Q: What does revPBE+D3 give for alpha-KHF2 (remark: the highest polar mode's)?
A: The transverse optical phonon frequency at the Γ point is 1408 cm⁻¹.

In the lab, SnPt (P63/mmc) shows a formation enthalpy of -117.2 kJ/mol, or -0.6071 eV/atom (298 K, direct calorimetry).
Task: estimate the LAK result for NiAs-type SnPt (P63/mmc).
Answer: E_f -0.48 eV per atom

Task: estimate the r2SCAN result for In3Pd2 (P-3m1).
Answer: binding energy per atom relative to free atoms 3.63 eV per atom

Task: estimate the vdW-DF2 result for V2FeO4 (Fd-3m).
Answer: elastic stiffness coefficient c33 198 GPa, elastic stiffness coefficient c44 52.0 GPa and elastic stiffness coefficient c66 52.0 GPa

As measured, Ni3S2 (R32) has a volume of 13.60 Å³/atom (diffraction).
Q: What does r²SCAN+rVV10 give for heazlewoodite (Ni3S2)?
A: The V/N is 13.0 Å^3/atom.

Q: What does vdW-DF3-opt2 give for Mn5Si3O12 garnet?
A: The E_f is -2.15 eV per atom.

Q: What does revPBE give for Sn3Lu5 (P63/mcm)?
A: The a-axis length is 8.828 Å and the length of lattice vector c is 6.435 Å.

When CaB4O7 (P21/c) is measured, the formation enthalpy is -798.8 kcal/mol (single crystal, 298 K).
Q: What does PET-MAD (a learned potential that was trained on r²SCAN), at its own relaxed structure and not DFT's give for CaB4O7 (P21/c)?
A: The E_f is -2.81 eV per atom.

Task: estimate the BEEF-vdW result for PdCs2Se8 (I41/acd).
Answer: V/N 37.1 Å^3/atom

As measured, ZrBaS3 (Pnma) has a band gap of 1.78 eV (powder, diffuse reflectance).
Task: estimate the DD-RSH-CAM with spin-orbit coupling result for perovskite ZrBaS3 (Pnma) (structure relaxed with r2SCAN+rVV10).
Answer: calculated smallest direct gap 1.94 eV

Q: What does r²SCAN+D4 give for GaBa2Se4 (P21/c)?
A: The V/N is 30.6 Å^3/atom.

In experiments on MnAs (P63/mmc), the saturation moment per atom is 1.7 μB (NiAs type).
Task: estimate the HSEsol result for alpha-MnAs.
Answer: magnetic moment 2.00 μB/atom